CuPd5Cd2 in I4/mmm, #139
functional: r²SCAN
average volume per atom: 15.6 A^3/atom

CaSrSTe in R3m, #160
functional: GGA-PBEsol
conduction-band effective mass: 0.37 mₑ

L12 Fe3Pt in Pm-3m, #221
functional: WC
density of states within about 0.2 eV of the Fermi energy: 1.185 states/eV per atom
mean Fermi speed: 2.915 10⁵ m/s
spin polarization near the Fermi level: -31.89 %
maximum site-projected spin moment: 2.580 μB
measured: ordered moment = 2.7 μB (for Fe)

Sc2MnCo3 in P-3m1, #164, at the lattice parameters of Sc2MnRh3
functional: r²SCAN
density of states within about 0.2 eV of the Fermi energy: 0.992 states/eV per atom
spin polarization near the Fermi level: -54.85 %
maximum site-projected spin moment: 3.582 μB

C12H14Cl4N4O2Pt in P-1, #2, at 1.5 GPa
functional: r2SCAN+D3(BJ)
cell length a: 6.765 Å
unit-cell parameter b: 7.103 Å
length of lattice vector c: 8.118 Å
ρ: 2.589 g/cm3
average nearest-neighbor distance: 1.263 Å
smallest first-neighbour distance of nitrogen: 1.010 Å
measured: C12H14Cl4N4O2Pt (P-1): a = 6.889, b = 7.707, c = 8.203 Å (single crystal, 173 K, single-crystal X-ray diffraction, on the paper's own axes)

Ti2Rh in I4/mmm
functional: r²SCAN
density of states within about 0.2 eV of the Fermi energy: 0.425 states/eV per atom
mean Fermi speed: 4.401 10⁵ m/s

AsCl3 in R-3, at 8 GPa
functional: rev-vdW-DF2
lowest zone-center optical phonon frequency (negative if imaginary): 47.74 cm⁻¹

C4H6N2S3 in P2_1/c, #14
functional: r2SCAN+D3(BJ)
remark: doubtful: the cell isn't fully relaxed
theoretical electronic band gap: 2.92 eV

TaPd2In in P4/mmm, #123
functional: HSE
ΔH_f: -0.43 eV per atom

C20H18F2N2O4 in P-1, #2, at 0.5 GPa
functional: PET-OMat-S+D3(BJ) (machine-learned potential)
remark: doubtful
lowest zone-center optical phonon frequency (negative if imaginary): 48.13 cm⁻¹

PtNi4Al5 in P4/m
functional: GGA-PBEsol
density of states within about 0.2 eV of the Fermi energy: 0.389 states/eV per atom

weberite-type La3NbO7 in Pnma, #62, +1.2% (100) biaxial strain
functional: GGA-PBEsol
average volume per atom: 15.0 A^3/atom
measured: unstrained La3NbO7 (Pnma): volume = 14.94 Å³/atom (diffraction)

Sc4N2Te3 in Pnma, #62, +1.5% uniaxial strain parallel to [100]
functional: r2SCANh
theoretical lowest direct band-gap energy E_dir: 1.855 eV

CF4 phase II, at 4 GPa
functional: rVV10
remark: doubtful
hole effective mass (harmonic mean over directions): 5.857 mₑ

PtNiGe2 in Pm, #6, +2.4% (100) biaxial strain
functional: r²SCAN
density of states within about 0.4 eV of the Fermi energy: 0.293 states/eV per atom
ΔE vs. the undeformed cell: 11.34 meV per atom
average of the two in-plane principal stresses (tension taken as positive): 4.975 GPa

Cs2PdH6 in Fm-3m, #225, at the lattice parameters of Rb2PdH6
functional: r²SCAN
bulk elastic modulus: 26 GPa